Computed values

Ga3Al2NSb4 (R3m) was studied in r2SCAN, where its cell volume per atom equals 26 Å³/atom.
Within PBEsol, Na2CdZn3AlGaTe8 (P1) is found to have a conduction-band effective mass of 0.13 m_0.
AlInCdTe4 (I-4, no. 82) was studied in PBEsol, where its calculated band gap equals 1.1 eV.
Within PBEsol, Zn2SiS4 (Fd-3m, no. 227) is found to have a bulk modulus K of 95 GPa.
Within PET-OMat-S+D3(BJ) (machine-learned potential), ZnIn2S2Se2 (P1) (at 2 GPa) (remark: without LO-TO splitting) is found to have an ω_max(Γ) of 318 1/cm.
Pt2Ti2GeSi (R3m, no. 160) was studied in rev-vdW-DF2, where its calculated minimum direct energy gap equals 1.212 eV.
Within HSE06, TaSi2 (Cmcm, no. 63) is found to have a calculated band gap of 0.0 eV. As measured, TaSi2 (P6422) has a band gap of 0 eV (a metal, no gap).
Within HSE06, AgCd3 (Cmmm, no. 65) is found to have a calculated band gap of 0.0 eV.
Au3AgY2Mg2 (I4mm, no. 107) was studied in PBEsol, where its formation enthalpy equals -0.6 eV/atom.
Na2LiTaSSe3 (Cm) was studied in r2SCAN, where its mass per unit volume equals 2.690 g cm⁻³, its mean nearest-neighbour distance equals 2.484 Å, its lattice constant a equals 10.06 Å, its cell length b equals 9.867 Å, its length of lattice vector c equals 6.260 Å and its angle between the a and c axes of the conventional cell equals 92.76 °.
SnAs2Se4 (R-3m) was studied in r2SCAN+rVV10, where its mass per unit volume equals 5.778 g cm⁻³, its mean nearest-neighbour distance equals 2.735 Å, its lattice constant a equals 3.888 Å, its length of lattice vector c equals 38.50 Å and its As-site bond length averaged over the 6 nearest neighbours equals 2.739 Å.
Within r2SCAN, Al7InAs5Sb3 (R3m, no. 160) is found to have a lattice constant a of 4.185 Å, a length of lattice vector c of 82.10 Å, a mass per unit volume of 4.175 g cm⁻³ and a mean nearest-neighbour distance of 2.506 Å.
Th4N4I3Br (I4mm) was studied in r2SCAN+SOC, where its conduction-band effective mass equals 0.83 m_0.
ZnAl2Fe9 (P-3m1, no. 164) was studied in r2SCAN, where its net magnetic moment μ equals 1.8 μ_B/atom.
Within PET-MAD-S 1.6 (machine-learned potential), Pt2CuAl4 (P4/mmm) is found to have a Voigt–Reuss–Hill shear modulus of 50.81 GPa, a Young's modulus (Voigt–Reuss–Hill average) of 135.3 GPa, a C11 of 222.5 GPa, a C12 of 61.04 GPa, a C13 of 115.6 GPa and a C33 of 174.5 GPa.
MgAg2SnSe4 (P-42m) (on the lattice of MgAg2SnS4) was studied in SevenNet-l3i5 (machine-learned potential) (remark: without LO-TO splitting), where its ω_max(Γ) equals 341 1/cm.